Calculated properties

compound, space group, functional, theoretical band gap [eV], observed
monoclinic CuSe2Br, "P2_1/c, #14", HSE06 with spin-orbit coupling, 2.0, -
tetragonal Cs2AgCuBr6, "I4/mmm, #139", HSEsol, 0.6, -
monoclinic Bi5Se2S3I5, "Cm, #8", r²SCAN+D4, 1.7, "BiS0.6Se0.4I (alloy, Pnma): smallest direct gap 1.48 eV (film, doped, UV-vis-NIR diffuse reflectance)"
tetragonal HfNiPdAl, "P4/nmm, #129", DFT (r2SCAN), 0.0, -
monoclinic AgPdO2, "P2/m, #10", hybrid DFT (HSE06), 1.2, -
trigonal Cs2TeO3, "P321, #150", hybrid DFT (HSE06), 4.7, -
CaHfF6, Fm-3m, an optimally tuned hybrid with spin-orbit coupling, 13.1, -
NaBrF4, I4/mcm, DFT (r2SCAN), 3.5, -
K2SnO2F2, I4/mmm, an optimally tuned hybrid with spin-orbit coupling, 4.5, -
hexagonal Li3P, -, GW (G₀W₀@r²SCAN), 1.8, -
monoclinic NaLiGeO3, "C2, #5", hybrid DFT (HSE06), 5.1, -
cubic LiFeNiGe, "F-43m, #216", DFT (r2SCAN), 0.0, -
rhombohedral RbFe2Ni3As2, "R-3m, #166", DFT (r2SCAN), 0.0, -
tetragonal Li4Tl2BiSb, "P4/mmm, #123", DFT-PBE, 0.0, -
CsInBr2, Amm2, r²SCAN+rVV10, 3.1, -
monoclinic Rb2Na3IO6, "C2/m, #12", hybrid DFT (HSE06), 4.0, -